LAK predicts that K1 Li1 O1 S1 [No. 156] has a mean atomic volume of 20 Å³ per atom. r²SCAN predicts that K1 Ni1 O3 Y1 [No. 44] has a mean atomic volume of 13 Å³ per atom. r²SCAN predicts that Ir1 Pt1 W2 [No. 25] (+2% [010] uniaxial strain) has a mean atomic volume of 15 Å³ per atom. LDA predicts that Cu4 Sc1 Y3 [No. 229] (-1.5% (001) biaxial strain) has a mean atomic volume of 18 Å³ per atom. GGA-PBEsol gives ZrTi2N3 [P2/m] (-1.2% uniaxial strain along [010]) a mean atomic volume of 10 Å³ per atom. PET-OMAD-S+D3(BJ) (machine-learned potential) predicts that Al1 B3 N4 [No. 44] has a mean atomic volume of 10 Å³ per atom. GGA-PBE predicts that Co3 Ni2 Si10 [No. 71] (-1.2% [100] uniaxial strain) has a mean atomic volume of 13 Å³ per atom. GGA-PBEsol gives H1 Na1 O1 [No. 57] a mean atomic volume of 10 Å³ per atom. In the lab, H1 Na1 O1 (P21/m) shows a volume of 10.98 Å³/atom (diffraction). SevenNet-0 (machine-learned potential) predicts that ScCu2GaO4 [P312] has a mean atomic volume of 12 Å³ per atom. GGA-PBE gives Al1 As2 Ga3 Sb2 [No. 160] (+2.25% (0001) biaxial strain) a mean atomic volume of 28 Å³ per atom. MACE-MPA-0 (machine-learned potential) gives H2 Li2 O5 Se1 [No. 4] (-1.6% [001] uniaxial strain) a mean atomic volume of 12 Å³ per atom. Experiment gives unstrained H2 Li2 O5 Se1 (P21) a volume of 11.30 Å³/atom (293 K, diffraction). r²SCAN predicts that Mo3Sb2 [R-3m] has a mean atomic volume of 20 Å³ per atom. WC predicts that La1 Na1 S6 Sn2 [No. 123] has a mean atomic volume of 25 Å³ per atom. r²SCAN gives Al1 In1 Mg1 O4 [No. 160] a mean atomic volume of 11 Å³ per atom. MS2 gives TiGe3O8 [Immm] a mean atomic volume of 10 Å³ per atom. GGA-PBEsol gives Ag7 In1 S4 [No. 12] a mean atomic volume of 23 Å³ per atom.